Crystal	Space group	Case	observed	Functional	Remark	Result
monoclinic Mg4ZrSiO8	C2/m, no. 12	-	-	MACE-MPA-0 (machine-learned potential)	without LO-TO splitting	highest optical phonon frequency at Γ 687 cm-1
B2 CoGa	Pm-3m, no. 221	-1.5% (001) biaxial strain	unstrained CoGa (Pm-3m): volume 11.92 Å³/atom (diffraction)	LAK	-	V/N 12 Å³/atom
CdI2	-	two-dimensional crystal	-	PBE	-	EA 3.7 eV
As2Te3	-	two-dimensional crystal	-	r2SCAN	-	harmonic mean of the directional hole effective masses 0.244 m₀
trigonal WReS3Se	P3m1, no. 156	-	-	LDA	doubtful: it includes the strain energy of another functional's geometry	ΔE_f -0.7 eV per atom
paraelectric LiNbO3	R-3c, no. 167	under an applied pressure of 16 GPa	LiNbO3 (R3c) at ambient pressure: smallest direct gap 4.0 eV (single crystal, 298 K, direct transition)	HSE06@PBE	-	calculated direct gap E_g,dir 4.797 eV
trigonal V6CN2	P312, no. 149	-	-	PBEsol	-	ΔE_f -0.9 eV per atom
Fe3N4	Fd-3m	on the lattice of Fe3O4	-	LDA	-	DOS near E_F (about ±0.4 eV) 0.757 states/eV per atom; spin polarization ratio near the Fermi energy -22.75 %; largest local magnetic moment (spin contribution) 2.219 μ_B
tetragonal NaAgO	I4/mmm, no. 139	I4/mmm symmetry prior to optimization	-	PBE0@PBE	-	calculated direct gap E_g,dir 3.312 eV
rhombohedral K4Cl3Br	R-3m, no. 166	-	-	PBEsol	-	conduction-band effective mass 0.42 m₀
orthorhombic Sn2HfSiO8	Cmm2, no. 35	-	-	LDA	-	conduction-band effective mass 0.32 m₀
hexagonal CaMgCuS3	P-6, no. 174	ε_[0001] = +2%, uniaxial	-	PBE	-	V/N 21 Å³/atom
hexagonal Ag2Hg	P6/mmm, no. 191	-	-	r2SCAN	doubtful	Fermi velocity averaged over the Fermi surface 11.35 10⁵ m/s
tetragonal Hf3ZrO8	P-4m2, no. 115	+1.6% (110) biaxial strain	-	GLLB-SC	-	calculated direct gap E_g,dir 7.559 eV
monoclinic SnSi7C8	Pm, no. 6	[010]–[100] shear strain: +4.5%	-	SevenNet-0 (machine-learned potential)	-	strain energy 7.651 meV/atom; tangential stress 4.875 GPa
Ga6Te3Se2S	-	two-dimensional crystal	-	r2SCAN	-	calculated direct gap E_g,dir 1.326 eV